Substitutional Re on the Sn site in K2NiF4-type Ba₂SnO₄ (sublattice concentration 1/5) was studied in PBEsol (remark: doubtful: differences from other cells or methods may come from unequal k-meshes, smearings or other settings), where its max. atomic spin moment m$_{s}$ equals 1.539 μ_B.

tetragonal CaV$_{2}$O$_{4}$ [#141] was studied in r2SCAN+rVV10, where its max. atomic spin moment m$_{s}$ equals 1.601 μ_B. Experiment gives CaV2O4 (antiferromagnetic low-temperature phase, P21/c) an ordered moment of 1.06 μB (for V, neutron powder diffraction).

Within HSE06, tantalum incorporated on the iron sublattice ($\mathrm{Ta_{Fe}}$) in L12 Ni$_{3}$Fe [#221] (1 in every 8 substituted) is found to have a max. atomic spin moment m$_{s}$ of 3.609 μ_B.

Within TM, trigonal triuranium octaoxide [#162] is found to have a max. atomic spin moment m$_{s}$ of 1.095 μ_B.

Within HSE06, oxygen incorporated on the chlorine sublattice ($\mathrm{O_{Cl}}$) in rhombohedral Ba$_{2}$NCl [#166] (25% O-doped) (remark: doubtful: differences from other cells or methods may come from unequal k-meshes, smearings or other settings) is found to have a max. atomic spin moment m$_{s}$ of 0.574 μ_B.

Within HSE06, rhombohedral Mn$_{3}$PtS$_{8}$ [#166] is found to have a max. atomic spin moment m$_{s}$ of 3.454 μ_B.

AlVO3 [C2/m] was studied in WC, where its max. atomic spin moment m$_{s}$ equals 1.626 μ_B.

Within PBEsol, the (11-20) surface of Np2NSb [R-3m] (5.0 Å film) (remark: doubtful: the result may have an error that comes from the set-up or the analysis) is found to have a max. atomic spin moment m$_{s}$ of 3.105 μ_B.

the calcium chromium molybdenum oxide CaCrMoO6 [No. 8] was studied in HSE06, where its max. atomic spin moment m$_{s}$ equals 1.885 μ_B.

Within r2SCAN, a neutral Rh vacancy in ScRhZn4 [F-43m] (24-atom cell) is found to have a max. atomic spin moment m$_{s}$ of 0.091 μ_B.

A sheet of monoclinic MnSnSe$_{4}$ [#12] (1L nanosheet) was studied in HSE06, where its max. atomic spin moment m$_{s}$ equals 3.749 μ_B.

tetragonal CsMnAs [#129] was studied in SOGGA11, where its max. atomic spin moment m$_{s}$ equals 3.279 μ_B.

Within PBEsol, monoclinic copper(II) selenate [#15] is found to have a max. atomic spin moment m$_{s}$ of 0.613 μ_B. When CuSeO4 (Pnma) is measured, the ordered moment is 0.9 μB (for Cu, 7.2 K).

Within r2SCAN+D3(BJ), TiAl2Cl8 [C2/c] is found to have a max. atomic spin moment m$_{s}$ of 1.641 μ_B.

Within rMS-RPBEl, orthorhombic CuGeO3 [Pmma] (remark: not the ground state) is found to have a max. atomic spin moment m$_{s}$ of 0.000 μ_B.

Within LDA, trigonal holmium(III) oxide [#164] (remark: not the ground state) is found to have a max. atomic spin moment m$_{s}$ of 3.838 μ_B.

Titanium incorporated on the zirconium sublattice ($\mathrm{Ti_{Zr}}$) in hexagonal Zr$_{2}$MoB$_{6}$ [#191] (1 in every 12 substituted) was studied in PBEsol (remark: doubtful), where its max. atomic spin moment m$_{s}$ equals 0.289 μ_B.

The neutral scandium vacancy ($\mathrm{V_{Sc}}$) in tetragonal Sc$_{4}$AlN$_{5}$ [#87] (30 atoms/cell) was studied in PBEsol, where its max. atomic spin moment m$_{s}$ equals 0.174 μ_B.

Rhenium incorporated on the scandium sublattice ($\mathrm{Re_{Sc}}$) in perovskite yttrium scandate (1 in every 8 substituted) was studied in r2SCAN (remark: doubtful: two programs disagree under PBEsol), where its max. atomic spin moment m$_{s}$ equals 1.197 μ_B.

Within LDA+U, Ba2CoSi2O7 [P-421m] is found to have a max. atomic spin moment m$_{s}$ of 2.710 μ_B.

Within r2SCAN, hafnium incorporated on the niobium sublattice ($\mathrm{Hf_{Nb}}$) in orthorhombic NbVO$_{5}$ [#62] (1 in every 4 substituted) is found to have a max. atomic spin moment m$_{s}$ of 0.269 μ_B.

Within HSE06, Ba4Ag4ZnCoO4Se4 [Cmmm] is found to have a max. atomic spin moment m$_{s}$ of 2.638 μ_B.

Within r2SCAN, NiTa2O6 [P42/mnm] is found to have a max. atomic spin moment m$_{s}$ of 1.669 μ_B. In experiments on it, the ordered moment is 1.6 μB (for Ni, 1.5 K, neutron powder diffraction).

The (010) surface plane of orthorhombic Sr$_{2}$FeO$_{3}$ [#71] (t$_{film}$ = 7.6 Å) was studied in r2SCAN, where its max. atomic spin moment m$_{s}$ equals 3.410 μ_B.